Calculated properties

formula & symmetry & system & functional & result & experimental value \\
\hline
trigonal HgZnTe2 & P3m1 & - & PBEsol & ΔHf -0.23 eV/atom & - \\
rhombohedral TiGeO4 & R-3m & using the SnGeO4 cell parameters & r2SCAN & mean NN distance 1.796 Å; average distance from the Ti site to its 4 nearest neighbors 1.853 Å & - \\
cubic CsPbF3 & Pm-3m & - & PBE & volume per atom 23.9 Å3/atom & volume = 21.77 Å³/atom (diffraction) \\
orthorhombic Pb2ZrSnO6 & Amm2 & - & PBEsol & calculated minimum direct band gap 2.321 eV & - \\
trigonal ScCu2GaO4 & P-3m1 & (0001) in-plane biaxial strain of +3%, no out-of-plane cell relaxation & PBE & lowest optical phonon frequency at Γ (imaginary shown as negative) 55.36 cm⁻¹ & - \\
trigonal Pb2CGe & P3m1 & P = 2 GPa & rev-vdW-DF2 & average DOS within approximately ±0.4 eV of the Fermi level 0.379 states/eV per atom & - \\
cubic Ni2AgGe & Fm-3m & - & PBEsol & c44 17.36 GPa; polycrystalline Poisson's ratio ν (Hill average) 0.471; polycrystalline longitudinal sound velocity 4.399 km s⁻¹; polycrystalline transverse sound velocity 1.026 km s⁻¹; θD from elastic constants 149.5 K & - \\
trigonal Pb4Si3C & P3m1 & - & SevenNet-l3i5 (machine-learned potential) & lowest optical phonon frequency at Γ (imaginary shown as negative) 21.05 cm⁻¹ & - \\
delafossite LaCuO2 & R-3m & -0.75% biaxial strain parallel to (0001) & MACE-MPA-0 (machine-learned potential) & strain energy per atom 1.114 meV atom⁻¹; mean in-plane stress (negative in compression) -1.279 GPa & - \\
antiperovskite Na3OCl & - & (111) in-plane biaxial strain of +2%, no out-of-plane cell relaxation & PBEsol+D3(BJ) & calculated minimum direct band gap 2.087 eV & - \\
CoNbS4 & - & sheet & r2SCAN & EA 5.33 eV & - \\
monoclinic AuAgSn3 & C2 & - & PBE & volume per atom 25.3 Å3/atom & - \\
InAlN2 & P3m1 & -1.5% uniaxial strain along [0001] & r2SCAN & strain energy per atom 2.775 meV atom⁻¹; axial stress under uniaxial loading (tensile positive) -4.475 GPa & - \\
rhombohedral GaBNAs & R3m & - & PET-MAD-S 1.6 (machine-learned potential) & isotropic shear modulus μ (Hill approximation) 98.83 GPa; Young's modulus (Voigt–Reuss–Hill average) 240.7 GPa; c11 303.6 GPa; c12 63.77 GPa; c13 50.81 GPa; c33 340.9 GPa & - \\
trigonal Ga2AlBAs4 & P3m1 & -3% uniaxial strain parallel to [1-100] & PET-OMAD-S (machine-learned potential) & volume per atom 20.1 Å3/atom & - \\
Mg2SnBr6 & - & free-standing 2D crystal, biaxial in-plane strain ε = +1.5% & LDA & ionization energy 6.77 eV & - \\